{"formula": "TiMnPtAl", "sg": "F-43m", "xc": "WC", "remark": "doubtful: the gap is so narrow that the bands may be inverted", "me* [m₀]": 0.76}
{"formula": "ordered ZnSe0.125Te0.875", "sg": "R3m", "xc": "DFT (r2SCAN)", "me* [m₀]": 0.17}
{"formula": "zinc telluride", "sg": "P6422", "case": "under 8 GPa pressure", "xc": "DFT (PBEsol)", "me* [m₀]": 0.23, "expt.": "ZnTe (F-43m) at ambient pressure: electron mass 0.13 m_e"}
{"formula": "TiMgBr6", "sg": "R-3", "xc": "DFT (r2SCAN)", "remark": "doubtful", "me* [m₀]": 2.35}
{"formula": "TaCsAs2O8", "sg": "C2/m", "case": "+1% (010) biaxial strain", "xc": "DFT (r2SCAN)", "me* [m₀]": 1.03}
{"formula": "carbon disulfide", "sg": "P42/mnm", "xc": "v2-sregTM", "me* [m₀]": 1.63}
{"formula": "C6Br4S4", "sg": "P21/c", "xc": "DFT (LDA)", "me* [m₀]": 2.17}
{"formula": "neon", "sg": "Fm-3m", "case": "under 4 GPa pressure", "xc": "mTASK", "me* [m₀]": 0.73, "expt.": "Ne (solid, Fm-3m) at ambient pressure: electron mass 0.5 m_e (from Wannier series of CH3I impurity, impurity exciton spectra)"}
{"formula": "C14H12O8S4", "sg": "P-1", "case": "uniaxially strained by +1.2% along [100]", "xc": "DFT (LDA)", "me* [m₀]": 3.20}
{"formula": "chalcopyrite-type zinc silicon phosphide", "case": "-0.8% (110) biaxial strain", "xc": "hybrid DFT (HSE06)", "me* [m₀]": 0.33, "expt.": "unstrained ZnSiP2 (I-42d): electron mass 0.11 m_e (300 K, Hall effect)"}
{"formula": "Rb6GaBAs4", "sg": "C2", "case": "on the lattice of Cs6GaBAs4", "xc": "r2SCAN+D3(BJ)", "me* [m₀]": 0.36}
{"formula": "Au2AlGaSSe3", "sg": "P1", "xc": "DFT (PBEsol)", "remark": "doubtful: two programs disagree under PBEsol", "me* [m₀]": 0.33}
{"formula": "BrI", "sg": "Cmcm", "case": "-1% biaxial strain in the (001) plane", "xc": "rSCAN", "me* [m₀]": 0.80}
{"formula": "ordered Cs0.5K0.5CaBi", "sg": "P4mm", "xc": "DFT (LDA)", "me* [m₀]": 0.16}
{"formula": "sodium pyrosilicate", "sg": "C2/m", "xc": "hybrid DFT (HSE06)", "me* [m₀]": 0.59}
{"formula": "PbInIO6", "sg": "P312", "xc": "hybrid DFT (HSE06)", "me* [m₀]": 0.45}
{"formula": "CuKF6", "sg": "R-3", "xc": "DFT (LDA)", "remark": "doubtful", "me* [m₀]": 4.38}
{"formula": "TiGeO4", "sg": "I41/amd", "case": "in the unit cell of ZrGeO4", "xc": "hybrid DFT (HSE06)", "me* [m₀]": 2.62}
{"formula": "AlGaBSb3", "sg": "Cc", "case": "ordering with P1 symmetry, 71% of pairs unlike", "xc": "DFT (r2SCAN)", "me* [m₀]": 0.28}
{"formula": "ordered MgSe0.5S0.5", "sg": "P-4m2", "xc": "hybrid DFT (HSE06)", "me* [m₀]": 0.25}
{"formula": "C14H16N2O6", "sg": "P-1", "case": "under 4 GPa pressure", "xc": "MVS", "remark": "doubtful", "me* [m₀]": 3.59}
{"formula": "MoClI3", "sg": "P63mc", "xc": "r2SCAN+D3(BJ)", "me* [m₀]": 1.01}
{"formula": "InSc2B2N5", "sg": "P-1", "xc": "DFT (r2SCAN)", "remark": "doubtful", "me* [m₀]": 0.81}
{"formula": "ZnAg2SiS4", "sg": "Pc", "case": "under 3 GPa pressure", "xc": "hybrid DFT (HSE06)", "me* [m₀]": 0.23}